Crystal, Symmetry, observed, Theory, Remark, Formation energy from the elements [eV per atom]
Si4CGe3, Amm2, -, PBE+D3(BJ), doubtful: it includes the strain energy of another functional's geometry, 0.25
Pr2O3, P6/mmm, "Pr2O3 (P-3m1): formation enthalpy = -1810 kJ/mol, or -3.751 eV/atom (powder, 298 K, solution calorimetry)", MACE-MPA-0 (machine-learned potential), -, -3.29
GeSiO4, P21, -, DFT (r2SCAN), doubtful: it includes the strain energy of another functional's geometry, -2.37
TiRuCN, Cm, -, DFT (PBE), doubtful: it includes the strain energy of another functional's geometry, -0.35
MgSiNSb, P3m1, -, RPBE, -, -0.27
W2RbO6, Fd-3m, -, DFT (PBE), doubtful: it includes the strain energy of another functional's geometry, -2.25
Ge3Si5C5Sn3, P3m1, -, PET-OMAD-S (machine-learned potential), doubtful: it includes the strain energy of another functional's geometry, 0.39
CuLi2CsO2, I4/mmm, -, AM05, -, -1.24
Al3Ga2As3Sb2, R3m, -, SCAN, doubtful: it includes the strain energy of another functional's geometry, -0.35
Zn5S2Se2Te, R3m, -, DFT (PBE), -, -0.65
Al5P4Sb, I-4, -, MACE-MPA-0 (machine-learned potential), -, -0.51
FeY3B7, Cmcm, -, DFT (PBE), -, -0.60
NbWHf2O8, Cmmm, -, DFT-LDA, -, -3.15
Sn2GeC, Pmm2, -, DFT (PBEsol), -, 0.60
Al2CuNi, P3m1, -, SevenNet-0 (machine-learned potential), -, -0.13
GaCu4Co3, P3m1, -, DFT (PBE), doubtful: it includes the strain energy of another functional's geometry, 0.13
Co2RhAl3, P4/mmm, -, PET-OMat-S (machine-learned potential), -, -0.75
TiPbBa2O6, Fm-3m, -, SevenNet-l3i5 (machine-learned potential), -, -2.39
CdGeS2, I4/mcm, -, LAK, doubtful: it includes the strain energy of another functional's geometry, -0.21
CaSrSn2O6, Amm2, -, DFT (PBEsol), -, -2.22
Al2CrB6, R-3m, -, DFT (PBE), -, -0.16
YAgSn, P-62m, -, PET-OMAD-S (machine-learned potential), -, -0.66
Ag2LiPS4, I-42m, -, PET-OMat-S (machine-learned potential), -, -0.44
ZnMn3N, Pm-3m, -, DFT (PBEsol), not the ground state; doubtful: it includes the strain energy of another functional's geometry, -0.24
high-temperature clinoenstatite (MgSiO3), C2/c, MgSiO3 (phase not stated): formation enthalpy = -369.89 kcal/mol (298.15 K), WC, doubtful: it includes the strain energy of another functional's geometry, -2.85
BaSr2MgSn2O8, P-3m1, -, SevenNet-0+D3(BJ) (machine-learned potential), -, -2.37
Ir4ZnAlB4, C2/m, -, DFT (PBEsol), -, -0.39
ReVS4, P-6m2, -, PBE+D3(BJ), -, -0.71
MoNbS4, P-6m2, -, rVV10, -, -1.05
GeHgTe2, R-3m, -, PET-MAD-S 1.6 (machine-learned potential), -, -0.04
t-HfO2, -, HfO2 (phase not stated): formation enthalpy = -266 kcal/mol (298 K), DFT-LDA, -, -4.12
HgP4, P41212, -, DFT (r2SCAN), -, 0.05